compound & space group & measured & method & remark & result \\
\hline
La2Fe2Ge2N & C2/m & - & r2SCAN & - & max. atomic moment 2.45 μB; saturation magnetisation μ_0M_s 0.00 T; Fermi-level spin polarization magnitude 0.0 %; energy of the lowest non-ferromagnetic order relative to the ferromagnetic state -136 meV per magnetic atom \\
ordered CoTe0.5Se0.5 & Pmmn & - & r2SCAN+rVV10 & - & max. atomic moment 1.51 μB; saturation magnetisation μ_0M_s 0.00 T; Fermi-level spin polarization magnitude 0.0 %; energy of the lowest non-ferromagnetic order relative to the ferromagnetic state -4 meV per magnetic atom \\
NaTcO(PO4) & C2/c & - & HSE06 & - & max. atomic moment 1.49 μB; saturation magnetisation μ_0M_s 0.00 T; energy of the lowest non-ferromagnetic order relative to the ferromagnetic state -215 meV per magnetic atom \\
FeCl2·2H2O & C2/m & saturation moment per atom 0.4722 μB (in a saturating field, 4 K, static-field magnetization) & r2SCAN+rVV10 & - & max. atomic moment 3.38 μB; saturation magnetisation μ_0M_s 0.00 T; energy of the lowest non-ferromagnetic order relative to the ferromagnetic state -2 meV per magnetic atom \\
LiV2Cl5 & C2221 & - & r2SCAN+U & - & max. atomic moment 2.44 μB; saturation magnetisation μ_0M_s 0.00 T; energy of the lowest non-ferromagnetic order relative to the ferromagnetic state -120 meV per magnetic atom \\
Fe2SiO5 & I41/amd & - & r2SCAN+U & - & max. atomic moment 4.02 μB; saturation magnetisation μ_0M_s 0.00 T; energy of the lowest non-ferromagnetic order relative to the ferromagnetic state -79.3 meV per magnetic atom \\
Na3Co5F16 & P-1 & - & r2SCAN+U & - & max. atomic moment 3.07 μB; saturation magnetisation μ_0M_s 0.48 T; energy of the lowest non-ferromagnetic order relative to the ferromagnetic state -16.1 meV per magnetic atom \\
LuTiSiH & P4/nmm & - & r2SCAN & - & max. atomic moment 0.66 μB; saturation magnetisation μ_0M_s 0.17 T; Fermi-level spin polarization magnitude 9 %; energy of the lowest non-ferromagnetic order relative to the ferromagnetic state 6 meV per magnetic atom \\
Ti3Pb & P63/mmc & - & r2SCAN & - & max. atomic moment 1.07 μB; saturation magnetisation μ_0M_s 0.00 T; Fermi-level spin polarization magnitude 0.0 %; energy of the lowest non-ferromagnetic order relative to the ferromagnetic state -48 meV per magnetic atom \\
TiV2Si3 & P63/mmc & - & r2SCAN & - & max. atomic moment 1.50 μB; saturation magnetisation μ_0M_s 0.00 T; Fermi-level spin polarization magnitude 0.0 %; energy of the lowest non-ferromagnetic order relative to the ferromagnetic state -61 meV per magnetic atom \\
regular Heusler Fe2CoGa & - & saturation moment per atom 1.27 μB (L2_1) & r2SCAN & - & max. atomic moment 2.77 μB; saturation magnetisation μ_0M_s 1.75 T; Fermi-level spin polarization magnitude 55 %; energy of the lowest non-ferromagnetic order relative to the ferromagnetic state 136 meV per magnetic atom \\
Zr2CuAl3 & R-3m & - & r2SCAN & - & max. atomic moment 0.46 μB; saturation magnetisation μ_0M_s 0.17 T; Fermi-level spin polarization magnitude 19 %; energy of the lowest non-ferromagnetic order relative to the ferromagnetic state 8 meV per magnetic atom \\
ordered Ba1.5Sr0.5TiReO6 & P4/mmm & - & r2SCAN & - & max. atomic moment 1.11 μB; saturation magnetisation μ_0M_s 0.00 T; Fermi-level spin polarization magnitude 0.0 %; energy of the lowest non-ferromagnetic order relative to the ferromagnetic state -349 meV per magnetic atom \\
TlMoCl6 & P-31m & - & r2SCAN+U+rVV10 & - & max. atomic moment 2.16 μB; saturation magnetisation μ_0M_s 0.00 T; energy of the lowest non-ferromagnetic order relative to the ferromagnetic state -9.9 meV per magnetic atom \\
K2CoO2 & I4/mmm & - & r2SCAN+rVV10 & the magnetic order is undecided & max. atomic moment 2.21 μB; saturation magnetisation μ_0M_s 0.36 T; energy of the lowest non-ferromagnetic order relative to the ferromagnetic state 0.0 meV per magnetic atom \\
Mn4Al4C & I4/mmm & - & PBE & - & max. atomic moment 1.54 μB; saturation magnetisation μ_0M_s 0.73 T; Fermi-level spin polarization magnitude 43 %; energy of the lowest non-ferromagnetic order relative to the ferromagnetic state 0.0 meV per magnetic atom \\
LaMg2Ni9 & R-3m & - & r2SCAN & - & max. atomic moment 0.45 μB; saturation magnetisation μ_0M_s 0.23 T; Fermi-level spin polarization magnitude 50 % \\
LiMnWCl6 & C2 & - & r2SCAN+U & the magnetic order is undecided & max. atomic moment 4.49 μB; saturation magnetisation μ_0M_s 0.11 T; energy of the lowest non-ferromagnetic order relative to the ferromagnetic state -4 meV per magnetic atom \\
Mg2CoNi3 & P63/mmc & - & r2SCAN & - & max. atomic moment 1.82 μB; saturation magnetisation μ_0M_s 0.39 T; Fermi-level spin polarization magnitude 39 %; energy of the lowest non-ferromagnetic order relative to the ferromagnetic state 29 meV per magnetic atom \\
ZrFe4Be4Al4 & I4/mmm & - & r2SCAN & - & max. atomic moment 2.11 μB; saturation magnetisation μ_0M_s 0.57 T; Fermi-level spin polarization magnitude 28 %; energy of the lowest non-ferromagnetic order relative to the ferromagnetic state 44 meV per magnetic atom \\
Cu2MnGeTe4 & I-4 & - & r2SCAN & - & max. atomic moment 4.30 μB; saturation magnetisation μ_0M_s 0.00 T; energy of the lowest non-ferromagnetic order relative to the ferromagnetic state -14 meV per magnetic atom \\
YCo4Ni & P-6m2 & - & r2SCAN & - & max. atomic moment 1.86 μB; saturation magnetisation μ_0M_s 0.95 T; Fermi-level spin polarization magnitude 57 %; energy of the lowest non-ferromagnetic order relative to the ferromagnetic state 67 meV per magnetic atom \\
Eu2ZnSi3 & P6/mmm & - & r2SCAN & - & max. atomic moment 6.80 μB; saturation magnetisation μ_0M_s 0.00 T; Fermi-level spin polarization magnitude 0.0 %; energy of the lowest non-ferromagnetic order relative to the ferromagnetic state -2 meV per magnetic atom \\
La2CrO5 & Pnma & - & r2SCAN+U & - & max. atomic moment 1.57 μB; saturation magnetisation μ_0M_s 0.00 T; energy of the lowest non-ferromagnetic order relative to the ferromagnetic state -1.1 meV per magnetic atom \\
CoCrO3 & R3c & - & r2SCAN & - & max. atomic moment 2.35 μB; saturation magnetisation μ_0M_s 0.77 T; energy of the lowest non-ferromagnetic order relative to the ferromagnetic state 16.7 meV per magnetic atom \\
Cs5CoCl4F4 & P4/mmm & - & r2SCAN+U & - & max. atomic moment 3.05 μB; saturation magnetisation μ_0M_s 0.00 T; energy of the lowest non-ferromagnetic order relative to the ferromagnetic state -112 meV per magnetic atom \\
MnVO4 & I41md & - & r2SCAN & - & max. atomic moment 2.62 μB; energy of the lowest non-ferromagnetic order relative to the ferromagnetic state 14 meV per magnetic atom \\
PbMgMn2O6 & R-3 & - & r2SCAN+rVV10 & - & max. atomic moment 2.49 μB; saturation magnetisation μ_0M_s 0.00 T; energy of the lowest non-ferromagnetic order relative to the ferromagnetic state -5 meV per magnetic atom \\
Li4Mn3O7 & P1 & - & r2SCAN & - & max. atomic moment 3.17 μB; saturation magnetisation μ_0M_s 1.07 T; energy of the lowest non-ferromagnetic order relative to the ferromagnetic state 7 meV per magnetic atom \\
LiZnFeF6 & P42nm & - & r2SCAN+U & - & max. atomic moment 4.10 μB; saturation magnetisation μ_0M_s 0.00 T; energy of the lowest non-ferromagnetic order relative to the ferromagnetic state -1 meV per magnetic atom \\
berdesinskiite (TiV2O5) & - & - & PBE & - & max. atomic moment 1.33 μB; saturation magnetisation μ_0M_s 0.55 T; Fermi-level spin polarization magnitude 90 %; energy of the lowest non-ferromagnetic order relative to the ferromagnetic state 7 meV per magnetic atom \\
CsFeCr4Se8 & C2/m & - & r2SCAN & the magnetic order is undecided & max. atomic moment 3.65 μB; saturation magnetisation μ_0M_s 0.00 T; Fermi-level spin polarization magnitude 0.0 %; energy of the lowest non-ferromagnetic order relative to the ferromagnetic state -11.5 meV per magnetic atom \\